DFT results

PtCoFe (P63/mmc), pressure: 4.5 GPa by DFT (r2SCAN) → volume 12.7 Å³ per atom
Al5Co2Ru3 (R-3m), pressure: 12 GPa by DFT-LDA → volume 11.6 Å³ per atom
AlIrY (P-62m) by SevenNet-l3i5 (machine-learned potential) → volume 19.4 Å³ per atom
CaScSb2 (I4/mmm), +1.2% biaxial strain in the (001) plane by DFT (r2SCAN) → volume 29.1 Å³ per atom
Hg2Ge2PAs3 (C2), -0.5% biaxial strain in the (001) plane by DFT (r2SCAN) → volume 24.5 Å³ per atom
ordered AlP0.5As0.5 (P-4m2) by DFT (PBEsol) → volume 21.7 Å³ per atom
Ga3CuNd (I4mm) by DFT (r2SCAN) → volume 18.4 Å³ per atom; vs observed: volume = 18.29 Å³/atom (200 K, diffraction)
Co3Ir3WTa (Amm2), pressure: 20 GPa by DFT (PBEsol) → volume 12.4 Å³ per atom
Al2InSc3N6 (Amm2), +1.2% [010] uniaxial strain by hybrid DFT (HSE06) → volume 10.7 Å³ per atom
Pt3TiS4Se4 (P3m1), pressure: 1 GPa by GFN1-xTB (tight binding) (remark: doubtful: it relaxed to a cell whose proportions differ from the given one's by over 8%) → volume 17.4 Å³ per atom
Ba3Sc2HfO9 (P-3m1), +0.5% biaxial strain in the (0001) plane by DFT (PBEsol) → volume 14.4 Å³ per atom
zinc zirconate (ZnZrO3) (R3c) by PET-OMat-S (machine-learned potential) → volume 12.1 Å³ per atom